Fe2C7O7S2 (Pnma): calculated and measured properties

Volume
- calculated, r2SCAN+rVV10: 15.44 Å³/atom
- lab: 17.13 Å³/atom (diffraction)